Simulation summary

[r2SCAN meta-GGA] HfTiO4 (P2/c): formation energy from the elements = -3.5 eV/atom [experiment: HfTiO4 (orthorhombic alpha-PbO2 type, disordered, Pbcn): formation enthalpy -2034 kJ/mol, or -3.513 eV/atom (powder, 298 K, oxide-melt solution calorimetry with tabulated oxide enthalpies)]
[r2SCAN meta-GGA] scheelite-type SrMoO4 (No. 88) (remark: without LO-TO splitting): maximum zone-center phonon frequency (no LO-TO splitting) = 902 cm⁻¹ [experiment: highest zone-centre phonon 887 cm⁻¹ (powder, Raman)]
[r2SCAN meta-GGA] Ba2Cu2Ga (No. 164): magnetic moment = 0.0 μ_B/atom
[HSE06 hybrid DFT] AuAlGeS4 (No. 82): computed band gap = 2.5 eV
[r²SCAN+U] ZnCo2O4 (No. 227): formation energy from the elements = -1.4 eV/atom
[HSE06 hybrid DFT] Rb2HgS2 (Pbam): computed direct band gap = 3.20 eV
[r²SCAN+rVV10] BaBi3 (No. 221): mean atomic volume = 33 Å³ per atom
[r2SCAN meta-GGA] MgIr3Al2 (Cmmm): ρph(300 K) along the best-conducting direction (r2SCAN) = 1.79 uOhm cm, resistivity ratio of the least conductive to the most conductive direction at the r2SCAN level = 1.2, r2SCAN electron-phonon resistivity at 77 K in the Ziman approximation = 0.28 uOhm cm, phonon-limited temperature coefficient of resistivity α (r2SCAN, 300 K) = 0.384 % per K, electron transport lifetime τtr at room temperature (Drude model, r2SCAN) = 62.7 fs, r2SCAN plasma frequency = 6.32 eV
[r²SCAN+rVV10] brannerite-type MgV2O6: ω_max(Γ) without LO-TO splitting = 948 cm⁻¹, position of the strongest Raman peak between 700 and 1400 cm⁻¹ = 948 cm⁻¹, dS/dΩ of the strongest Raman line within 700–1400 cm⁻¹ = 1204.4 10⁻⁹ per cm and steradian, total Raman dS/dΩ (non-LO modes, 700–1400 cm⁻¹) = 1875.2 10⁻⁹ per cm and steradian, peak area of the strongest Raman mode in the 700–1400 cm⁻¹ region normalized to the area of the entire spectrum = 26 % [experiment: highest zone-centre phonon 925 cm⁻¹ (powder, Raman)]
[r2SCAN meta-GGA] CaPt4Ge12 (No. 204): energy relative to competing phases = 45 meV atom⁻¹, total DOS at the Fermi energy = 0.47 per eV per atom
[r2SCAN meta-GGA] K3GaO3 (C2/m): formation energy from the elements = -1.8 eV/atom
[r2SCAN meta-GGA] RbAs (No. 152): magnetic moment = 0.0 μ_B/atom
[r2SCAN meta-GGA] BaGeN2 (I-42d): computed band gap = 2.9 eV
[anisotropic Eliashberg theory in PBEsol] maslovite (BiPtTe): critical temperature within the anisotropic Migdal–Eliashberg formalism = 1.2 K [experiment: BiPtTe (pyrite type): superconducting temperature 1.15 K]
[r2SCAN meta-GGA] Na3CaW4O7N5 (P1): magnetic moment = 0.0 μ_B/atom
[r2SCAN meta-GGA] Li2MgGeO4 (C2/m): computed band gap = 4.3 eV [experiment: Li2MgGeO4 (orthorhombic Pmn2_1, Pmn21): band gap 5.47 eV (powder, 300 K, diffuse reflectance spectroscopy)]